When GaAl₂As₃ (space group Cc, #9) is calculated with PET-OMAD-S (machine-learned potential), the energy of formation is -0.39 eV per atom. We ran LDA on AuAg₃ (space group Cmmm, #65) (+3% uniaxial strain along [001]) (remark: doubtful) and found that its mean Fermi velocity is 11.24 10⁵ m/s. We ran GW (G0W0 from PBE) on Ruddlesden-Popper Ba₂ZrO₄ and found that its calculated band gap is 4.64 eV. Experimentally, Rh2O3 (III, Pbca) has a band gap of 1.2 eV. We ran PBE on Rh2O3 (space group R-3c) and found that its calculated smallest direct gap is 0.831 eV. When VO2 (P21/c) is measured, the density is 4.65 g/cm³ (specific gravity). We ran PBEsol on vanadium dioxide (space group I4₁/amd, #141) and found that its density is 4.324 g/cm³, its mean distance to the nearest neighbour is 1.903 Å, its lattice constant a is 3.736 Å, its lattice constant c is 9.130 Å and its shortest distance from V to another atom is 1.903 Å. When Mg₂ZnO₃ (space group C2/c, #15) is calculated with PBE, the energy of formation is -2.26 eV per atom. When Li2MnO2 (P-3m1) is measured, the volume is 9.38 Å³/atom (diffraction). We ran PBEsol on Li₂MnO₂ (space group Immm, #71) (remark: not the ground state; doubtful: the run may have ended in a false, metastable or unconverged electronic or spin state) and found that its volume is 9.6 Å³ per atom. We ran PBEsol on Sn₆SSe₂Te₃ (space group C2/m, #12) and found that its volume is 28.1 Å³ per atom.